Simulation summary

| crystal | space group | method | remark | result | experimental value |
|---|---|---|---|---|---|
| Sc2MgAu2Zn2Al | P-4m2 | DFT-r2SCAN | metallic, and in good metals electrons carry most of the heat | B/G 2.48; longitudinal wave speed cL 4.42 km s⁻¹; transverse wave speed cT 2.26 km s⁻¹; average sound velocity 2.53 km s⁻¹; Debye temperature 292 K; minimum phonon thermal conductivity 0.74 W m-1 K-1 | - |
| RbNa2CeBr6 | R3 | r²SCAN+U | - | separation of the two highest valence bands in the VBM spin channel 1.34 eV; separation of the valence-band edges of the two spin channels 1.34 eV | - |
| Hf4CoNiP2 | Pm | DFT-r2SCAN | - | stiffness matrix element C44 127 GPa; stiffness matrix element C55 97.8 GPa; stiffness matrix element C66 118 GPa; stiffness matrix element C15 -6.8 GPa; stiffness matrix element C25 4.6 GPa; stiffness matrix element C35 -14.4 GPa | - |
| La2NiRh4Sn3 | P-4m2 | DFT-r2SCAN | - | absolute value of the nuclear quadrupole coupling constant of nickel 0.320 MHz; highest nuclear quadrupole resonance frequency of nickel 0.160 MHz | - |
| V6Mn5Ir | Immm | DFT-r2SCAN | - | Mn-projected spin moment magnitude from a calculation with spin-orbit coupling 2.91 Bohr magnetons; Ir-projected spin moment magnitude from a calculation with spin-orbit coupling 0.44 Bohr magnetons; net spin moment with SOC 1.19 μB per formula unit | - |
| SnB2O3F2 | P31m | DFT-HSE06 | - | calculated energy gap 5.75 eV | band gap = 5.1 eV (powder, UV-vis reflectance) |
| Cs2US2F2 | C2/m | r²SCAN+rVV10 | - | NN U–F separation 2.17 Å; NN U–S separation 2.73 Å; NN Cs–F separation 2.94 Å | - |
| TiV15O24 | P1 | r²SCAN+U | - | stiffness matrix element C44 92.4 GPa; stiffness matrix element C55 99.5 GPa; stiffness matrix element C66 95.2 GPa; stiffness matrix element C14 -5.5 GPa; stiffness matrix element C15 1.6 GPa; stiffness matrix element C16 -4.7 GPa | - |
| MgMn2Fe2(PO4)4 | P1 | r²SCAN+U | - | atomic volume 11.7 Å³/atom | - |
| BaCaCuO3 | C2/m | r²SCAN+U | - | energy above hull (E_hull) 41 meV per atom; mass density 5.47 g cm⁻³ | - |
| Cu3Se2F2 | P21/c | DFT-r2SCAN | - | stiffness matrix element C44 15.4 GPa; stiffness matrix element C55 18.5 GPa; stiffness matrix element C66 11.5 GPa; stiffness matrix element C15 -8.6 GPa; stiffness matrix element C25 5.2 GPa; stiffness matrix element C35 -21.6 GPa | - |
| C8H16Cl5NbO2 | P-1 | r²SCAN+rVV10 | - | mh* (25° from b*) 3.5 mₑ; hole mass 8° off [011] 8.9 mₑ; hole effective mass at 13° from the a axis 30 mₑ | - |
| CsC10 | Im-3 | r²SCAN + SOC | - | spin splitting of the valence band 0.00 meV; α (VB spin splitting) 0.00 eV Å; split-off gap in the conduction band 0.008 eV; conduction band spin-splitting energy 0.00 meV; conduction-band spin-splitting constant α 0.00 eV Å | - |
| InSb2Se | Pm | r²SCAN+rVV10 | - | stiffness matrix element C46 0.4 GPa | - |
| alluaudite-type NaCdIn2(PO4)3 | - | DFT-r2SCAN | - | B/G 2.13; longitudinal wave speed cL 5.82 km s⁻¹; transverse wave speed cT 3.13 km s⁻¹; average sound velocity 3.49 km s⁻¹; Debye temperature 445 K; minimum phonon thermal conductivity 1.2 W m-1 K-1 | - |
| Rb6Au2OF | R-3m | r²SCAN+rVV10 | - | interband imaginary permittivity ε″ at 3 eV 0.70; interband imaginary permittivity ε″ at 5 eV 4.1 | - |